MoN2 [P63/mmc, No. 194]; AM05; B_0: 350 GPa; vs experimental value: MoN2 (3-layer polytype, R3m): bulk modulus 77 GPa (powder, 300 K, synchrotron XRD in diamond-anvil cell)
Si5Ge7 [Cm, No. 8]; MACE-MPA-0 (machine-learned potential); B_0: 81 GPa